Calculated properties

Measurements on unstrained SrO (Fm-3m) find a highest zone-centre phonon of 224 cm⁻¹. At the DFT (PBEsol) level, rock-salt SrO (uniaxial strain ∥ [001]: +0.75%) (remark: without LO-TO splitting) shows a highest zone-center phonon of 209 cm⁻¹.

According to HSE06 hybrid DFT, LiSr2AgSb2 (space group P-6m2, #187) has a calculated smallest direct gap of 1.270 eV and a hole mass (harmonic mean over directions) of 0.133 m_e.

At the vdW-DF2 level, LaPdCuGa (space group R3m, #160) shows a density of states within about 0.2 eV of the Fermi level of 0.695 states/eV per atom and a mean Fermi velocity of 4.238 10⁵ m/s.

According to r2SCAN meta-GGA, TlBiO4 (space group Cmmm, #65) (remark: doubtful: the cells may differ in a second way, such as a distortion that only some of them made, so their differences needn't come from the stated change) has a formation energy of -0.82 eV per atom.